| crystal | symmetry | case | functional | result | measured |
|---|---|---|---|---|---|
| WMoS4 | C2/m | at 1.5 GPa | PBE+D3(BJ) | cell length a 24.41 angstrom; lattice parameter b 3.139 angstrom; c-axis length 5.438 angstrom; calculated density 6.672 g/cm^3; mean nearest-neighbor separation 2.397 angstrom; minimum first-shell distance around W 2.395 angstrom | - |
| ZnCd5Te6 | P31m | +1% biaxial strain in the (0001) plane | DFT (r2SCAN) | cell length a 8.004 angstrom; c-axis length 7.460 angstrom; calculated density 5.589 g/cm^3; mean nearest-neighbor separation 2.771 angstrom; minimum first-shell distance around Te 2.667 angstrom; first-shell Te bond distance (max.) 2.872 angstrom | - |
| Dy4Co13C4 | Cmmm | - | DFT-PBE | cell length a 11.71 angstrom; lattice parameter b 11.98 angstrom; c-axis length 3.820 angstrom | - |
| A-type lanthana | - | - | DFT-PBE | cell length a 3.938 angstrom; c-axis length 6.182 angstrom; calculated density 6.517 g/cm^3; mean nearest-neighbor separation 2.443 angstrom | a = 3.93, c = 6.12 Å (hexagonal La2O3 type, X-ray diffraction), density = 6.51 g/cm³ (approximate) |
| BiMn2ScO6 | R3 | -0.8% biaxial strain in the (0001) plane | DFT-PBE | cell length a 5.353 angstrom; c-axis length 14.32 angstrom; calculated density 6.449 g/cm^3; mean nearest-neighbor separation 2.039 angstrom; minimum first-shell distance around Bi 2.360 angstrom; first-shell Bi bond distance (max.) 2.417 angstrom | - |
| K4CdP2 | R-3m | +3% uniaxial strain along [0001] | DFT (LDA) | cell length a 5.480 angstrom; c-axis length 27.27 angstrom; calculated density 2.323 g/cm^3; mean nearest-neighbor separation 2.884 angstrom; minimum first-shell distance around P 2.388 angstrom; first-shell P bond distance (max.) 2.388 angstrom | unstrained K4CdP2 (R-3m): a = 5.681 Å (single crystal, single-crystal X-ray diffraction) |
| AgAlO2 | Pna21 | -2.4% biaxial strain in the (010) plane | DFT-PBEsol | cell length a 5.223 angstrom; lattice parameter b 7.088 angstrom; c-axis length 5.316 angstrom; calculated density 5.632 g/cm^3; mean nearest-neighbor separation 1.894 angstrom; minimum first-shell distance around Ag 2.301 angstrom | AgAlO2 (Pna21): a = 5.431, b = 6.98, c = 5.375 Å (diffraction, on the paper's own axes) |
| Ba2SrTi3O9 | Pm | -0.8% biaxial strain in the (001) plane | DFT-PBE | cell length a 4.032 angstrom; lattice parameter b 3.935 angstrom; c-axis length 12.39 angstrom; calculated density 5.491 g/cm^3; mean nearest-neighbor separation 2.056 angstrom; minimum first-shell distance around Sr 2.648 angstrom | - |